With DFT (r2SCAN), we obtain for CuInP2Se6 in No. 159 an atomic volume of 25 Å³/atom. Calculations on ScCrN2 (scandium chromium nitride) in No. 12 with r2SCAN+rVV10 yield an atomic volume of 10 Å³/atom. Calculations on YMgSn in I4/mmm with DFT (r2SCAN) yield an atomic volume of 26 Å³/atom. With r2SCAN+U+rVV10, we obtain for Sr2MnO3(OH) in No. 4 an atomic volume of 12 Å³/atom. Calculations on LiGdO2 (lithium gadolinium oxide) in No. 14 with DFT (r2SCAN) yield an atomic volume of 14 Å³/atom. With DFT (r2SCAN), we obtain for K2CrIr3As4 in C222 an atomic volume of 22 Å³/atom. With DFT (r2SCAN), we obtain for Ca2CrRuO6 (calcium chromium ruthenium oxide) in No. 14 an atomic volume of 11 Å³/atom. Calculations on AgRhS2 in R-3m with DFT (PBE) yield an atomic volume of 20 Å³/atom. With r2SCAN+U, we obtain for Ra3CoO5 (radium cobalt oxide) in No. 140 an atomic volume of 19 Å³/atom. Calculations on Na2AgAs (sodium silver arsenide) in No. 63 with r2SCAN+rVV10 yield an atomic volume of 22 Å³/atom. Measurements on Na2AgAs (C2221) find a volume of 22.60 Å³/atom (diffraction). Calculations on ScWB4 in Pmmm with DFT (r2SCAN) yield an atomic volume of 9 Å³/atom. Calculations on LiYCuZn intermetallic in No. 129 with DFT (r2SCAN) yield an atomic volume of 18 Å³/atom. With DFT (r2SCAN), we obtain for EuPaCo2H6 (europium protactinium cobalt hydride) in No. 123 an atomic volume of 9 Å³/atom. With DFT (r2SCAN), we obtain for W2NiB2 (tungsten nickel boride) in No. 139 an atomic volume of 11 Å³/atom. Calculations on SiH2Br2 in No. 41 with r2SCAN+D4 yield an atomic volume of 25 Å³/atom. With DFT (PBE), we obtain for TlAuPSe3 in No. 12 an atomic volume of 28 Å³/atom. As measured, it has a volume of 25.81 Å³/atom (175 K, diffraction). With r2SCAN+rVV10, we obtain for NaAuSe (sodium gold selenide) in No. 63 (no spin) an atomic volume of 24 Å³/atom. Calculations on Lu3AgAu2In3 intermetallic in No. 189 with DFT (r2SCAN) yield an atomic volume of 22 Å³/atom. Calculations on Tl6TaVS8 (thallium tantalum vanadium sulfide) in No. 215 with DFT (r2SCAN) yield an atomic volume of 28 Å³/atom. With DFT (PBE), we obtain for Ta3Ni3B2P in P-6 an atomic volume of 12 Å³/atom. With DFT (r2SCAN), we obtain for LaPt2Si2 (lanthanum platinum silicide) in No. 139 an atomic volume of 19 Å³/atom. With DFT (r2SCAN), we obtain for spinel MgTi2O4 an atomic volume of 11 Å³/atom. Calculations on orthorhombic FeGaO3 with r2SCAN+U yield an atomic volume of 10 Å³/atom. Calculations on Y4Rh4Si7 (yttrium rhodium silicide) in No. 44 with DFT (r2SCAN) yield an atomic volume of 18 Å³/atom.